Simulation summary

Compound, Symmetry, System, measured, Theory, Remark, Result
HfZr3O8, P-42m, -1% biaxial strain in the (110) plane, -, HSE06 hybrid DFT, -, computed Eg^dir 5.863 eV
tetragonal CdHgS₂, P4/mmm, -, -, DFT (PBEsol), -, formation energy from the elements -0.29 eV/atom
NiAs-type ZrTe, -, -, -, DFT (PBEsol), doubtful, avg. Fermi velocity vF 3.499 10⁵ m/s
rhombohedral AuLaO₂, R-3m, pressure: 10 GPa, -, r2SCAN meta-GGA, without LO-TO splitting, ω_max(Γ) 697 cm-1
hexagonal AlCu, P-6m2, -, -, DFT (PBEsol), -, in-plane ρ0 × λ (⊥ c) 12.68 10⁻¹⁶ Ω m²; product of resistivity and electron mean free path along the c direction 12.44 10⁻¹⁶ Ω m²
monoclinic In₆Se₇, P2₁/m, pressure: 1 GPa, In6Se7 (P21) at ambient pressure: volume 25.55 Å³/atom (diffraction), r2SCAN meta-GGA, -, average volume per atom 25.8 Å3/atom
MgZn3O4, P3m1, +0.8% biaxial strain in the (0001) plane, -, PBEsol+D3, -, hole effective mass mh* harmonically averaged over directions 0.652 mₑ; strain energy per atom 0.911 meV atom⁻¹; mean in-plane stress σ∥ (positive = tensile) 1.443 GPa
tetragonal Mo₂LaCuO₈, I-4, pressure: 4 GPa, -, DFT (PBE), -, computed Eg^dir 0.981 eV
cubic Mn₄YAs₁₂, Im-3, -, -, DFT (PBE), -, a-axis lattice constant 8.471 Å
rhombohedral Al₃In₂As₄Sb, R3m, -, -, PET-OMat-S+D3(BJ) (machine-learned potential), -, bulk modulus B 60 GPa
Sn2CdZnO4, P4/mmm, -, -, DFT-LDA, -, lowest ω_opt(Γ) (< 0 if imaginary) -258.8 cm-1
trigonal Bi₂Mg₃, -, -, "shear modulus 13.4 GPa (resonant ultrasound spectroscopy), Young's modulus 36 GPa (by resonant ultrasound spectroscopy)", PET-OMAD-S (machine-learned potential), -, modulus of rigidity (Hill average) 16.24 GPa; E_VRH 42.74 GPa; elastic tensor component C11 63.46 GPa; elastic tensor component C12 33.36 GPa; elastic tensor component C13 23.48 GPa; elastic tensor component C33 62.34 GPa
orthorhombic SnTiCaSrO₆, Pmmm, pressure: 7.5 GPa, -, rSCAN, -, computed band-gap energy 3.44 eV
EuPd4Bi12, Im-3, -, -, PBE+U, -, total magnetic moment per atom 0.42 Bohr magnetons per atom
TeCrO6, Pm, -, -, PBE+D3(BJ), -, lowest ω_opt(Γ) (< 0 if imaginary) 65.62 cm-1
InGa2As3, Imm2, -, -, PET-OMat-S (machine-learned potential), -, Debye temperature ΘD from the average sound velocity 274.9 K
orthorhombic Al₂InNAs₂, Imm2, -, -, PET-OMat-S (machine-learned potential), -, Debye temperature ΘD from the average sound velocity 352.0 K
Mg6Zn2AlN, P4/mmm, -, -, DFT (PBE), without LO-TO splitting, ω_max(Γ) 659 cm-1
monoclinic Mo₂Nb₂CN₃, P2/m, -, -, DFT (PBEsol), -, average volume per atom 10.2 Å3/atom
LaScAl2O6, P4/mmm, on the lattice of LaYAl2O6, -, RPBE, doubtful, hole effective mass mh* harmonically averaged over directions 0.854 mₑ
orthorhombic PbSe, Cmcm, uniaxially strained by -1.2% along [100], "unstrained PbSe (rock salt, Fm-3m): density 8.26 g/cm³", rev-vdW-DF2, -, a-axis lattice constant 4.230 Å; b 11.97 Å; c 4.507 Å; ρ_calc 8.324 g cm⁻³; mean distance to the closest neighbouring atom 2.851 Å; minimum first-shell coordination distance d_min of Pb 2.851 Å
tetragonal Sn₂LaKO₆, P4/mmm, +2% isotropic strain within the (001) plane, -, DFT (PBEsol), -, computed Eg^dir 1.741 eV
monoclinic Ge₂SnN₄, Pm, -, -, LAK, -, computed band-gap energy 1.80 eV
monoclinic Ge₄S₂SeTe, Cm, uniaxially strained by +1.5% along [001], -, RPBE, doubtful: it relaxed to a cell whose proportions differ from the given one's by over 8%, CBM effective mass 0.29 mₑ